Calculated properties

We ran r2SCAN on ThPt5Ga (R-3m) and found that its volume is 18 Å³ per atom.
We ran r2SCAN on lithium cyanamide (P4<sub>2</sub>/mnm, #136) and found that its volume is 11 Å³ per atom. Measurements on Li2CN2 (I4/mmm) find a volume of 11.78 Å³/atom (diffraction).
When CsCaMgCl5 (C2/c) is calculated with HSE06, the calculated least direct gap is 6.69 eV.
When VNi2Sb3 (Cmcm) (double counting: fixed, kelvin: 600) is calculated with PBEsol+DMFT at 600 K with a fixed double counting, the magnetic ions' share of the states at the poorer edge of the gap by DMFT, taken as 0 if there is no gap or a wide band sets it is 0.0 %.
We ran r2SCAN on SrMgSi<sub>2</sub>N<sub>4</sub> (P-62c, #190) and found that its calculated least direct gap is 2.06 eV.
When LuSb3F12 (Cm) is calculated with r2SCAN, the energy of formation is -2.9 eV per atom.
We ran r2SCAN on Li<sub>3</sub>MgNi<sub>4</sub>O<sub>8</sub> (P2/m, #10) (remark: the magnetic order is undecided) and found that its largest atomic moment is 1.57 μB, its magnetisation is 0.42 T, its size of the spin polarisation at Fermi level is 100 % and its lead of parallel spins over the best other order is 0.0 meV per magnetic atom.
We ran r2SCAN on CaRe2O6 (Pmc21) and found that its volume is 12 Å³ per atom.
When Cs<sub>2</sub>CuAlF<sub>6</sub> (R-3m, #166) is calculated with r2SCAN, the density is 4.91 g/cm³ and the cohesive energy is 4.42 eV/atom.
When UBeSi (P6<sub>3</sub>/mmc, #194) is calculated with PBE, the volume is 17 Å³ per atom.
We ran r2SCAN on Ba<sub>2</sub>CdS<sub>3</sub> (Pnma, #62) and found that its calculated band gap is 2.6 eV.
When LiMnVO<sub>5</sub> (P-1, #2) is calculated with PBEsol, the calculated least direct gap is 1.16 eV.
We ran PBEsol against the same structure on platinum dioxide (R-3m, #166) (compare: structure) and found that its energy in PBEsol above the lower structure in its try's report is 41 meV per atom.
We ran PBE on B-type holmium oxide and found that its volume is 14 Å³ per atom. As measured, Ho2O3 (Ia-3) has a volume of 14.80 Å³/atom (diffraction).
We ran r²SCAN+U on hexagonal Cs<sub>2</sub>AgCrCl<sub>6</sub> and found that its net moment is 0.0 μB per atom.
When Cs2Li2TiO4 (P-1) is calculated with r2SCAN, the volume is 17 Å³ per atom.
When brownmillerite Sr<sub>2</sub>Co<sub>2</sub>O<sub>5</sub> (Ima2, #46) is calculated with r²SCAN+U+rVV10, the density is 5.32 g/cm³, the energy above competing phases is 36 meV/atom and the states at Fermi level is 0.31 per eV per atom.
We ran an optimally tuned hybrid with spin-orbit coupling on BaHg(CO<sub>3</sub>)<sub>2</sub> (P2<sub>1</sub>/c, #14) and found that its calculated band gap is 6.6 eV.
We ran PBE on Be2MnN2 (C2/c) and found that its calculated band gap is 0.7 eV.
We ran r²SCAN+rVV10 on cesium tetrafluoroargentate(III) (I4/mcm, #140) and found that its density is 4.50 g/cm³, its energy above competing phases is 32 meV/atom and its cohesive energy is 3.18 eV/atom.
When VReO6 (Pc) is calculated with HSE06, the calculated least direct gap is 2.12 eV.
When K2HfTe3 (C2/m) is calculated with PBE, the volume is 36 Å³ per atom.
When Cs<sub>2</sub>PdSe<sub>4</sub> (Pmna, #53) is calculated with r²SCAN+rVV10, the net moment is 0.0 μB per atom.
We ran PBE on CsDyZnTe<sub>3</sub> (Cmcm, #63) and found that its volume is 38 Å³ per atom. When it is measured, the volume is 35.46 Å³/atom (153 K, diffraction).
We ran r2SCAN on UCo (Pmma, #51) and found that its volume is 16 Å³ per atom. In the lab, UCo (I213) shows a volume of 16.05 Å³/atom (diffraction).
When PZT 50/50 (P4mm, #99) is calculated with HSE06, the volume is 14 Å³ per atom.
When BaSrTaMoO6 (F-43m) is calculated with r²SCAN+rVV10, the net moment is 0.0 μB per atom.
We ran r²SCAN+rVV10 on PbAu2O4 (I41/a) and found that its energy of formation is -0.6 eV per atom.
When SrAl<sub>2</sub>Se<sub>4</sub> (Ama2, #40) is calculated with r²SCAN+rVV10, the energy of formation is -1.5 eV per atom.
We ran r²SCAN+U on MnFeO<sub>3</sub> (R-3, #148) and found that its net moment is 0.2 μB per atom.
We ran r2SCAN on Cs<sub>2</sub>Cu<sub>2</sub>F<sub>9</sub> (P4/mmm, #123) and found that its volume is 20 Å³ per atom.
When NaTa(BO<sub>3</sub>)<sub>2</sub> (R-3, #148) is calculated with DD-r²SCANH with spin-orbit coupling, the excess of the least direct gap over the band gap by DD-r2SCANH is 0.34 eV.